DFT results

orthorhombic MgZrNi2 [Amm2, #38]
functional: GGA-PBEsol
longitudinal speed of sound in a polycrystal: 5.071 km/s
transverse speed of sound in a polycrystal: 2.446 km/s
elastic Debye temperature: 327.9 K

Mg2Ga2S5 [P-3m1]
functional: r²SCAN+D3(BJ)
energy of formation: -1.29 eV per atom

trigonal CaMn2Bi2 [P-3m1, #164]
functional: WC
remark: not the ground state
density of states within about 0.2 eV of the Fermi level: 0.826 states/eV per atom
spin polarisation near the Fermi level: -56.30 %
largest spin moment on one atom: 4.260 μB
experiment: ordered moment 3.85 μB (trigonal CaAl2Si2-type, for Mn, neutron diffraction)

rhombohedral ordered Sn0.3Ge0.1Si0.6 [R3m, #160], under +1.12% shear between [0001] and [11-20]
functional: GGA-PBEsol
energy relative to the unstrained cell: 0.343 meV/atom
shear stress: 0.409 GPa

monoclinic PbBrI [P21/m, #11]
functional: optPBE-vdW
volume: 41.6 Å³ per atom

rhombohedral Sc4In3N7 [R3m, #160], ε_[0001] = -3%, uniaxial
functional: PET-OMat-S+D3(BJ) (machine-learned potential)
energy relative to the unstrained cell: 10.59 meV/atom
uniaxial stress, positive in tension: -9.456 GPa

Ag10InSn [C2/m]
functional: GGA-PBEsol
lowest optical phonon at the zone centre (negative if imaginary): 55.78 cm⁻¹

monoclinic Mg2Cd2Se3Te [Pm, #6]
functional: PET-OMat-S (machine-learned potential)
lowest optical phonon at the zone centre (negative if imaginary): 31.06 cm⁻¹

rhombohedral CaHgSe2 [R-3m, #166]
functional: AM05
remark: without LO-TO splitting
top optical phonon: 188 cm⁻¹

orthorhombic NbAsS [Immm, #71], using the NbPS cell parameters
functional: GGA-PBEsol
remark: without LO-TO splitting
top optical phonon: 406 cm⁻¹

ZrZnSn2 [P4/mmm]
functional: GGA-PBEsol
lowest optical phonon at the zone centre (negative if imaginary): 73.24 cm⁻¹

rhombohedral CaSnO3 (calcium stannate) [R-3, #148]
functional: r²SCAN
lowest optical phonon at the zone centre (negative if imaginary): 157.7 cm⁻¹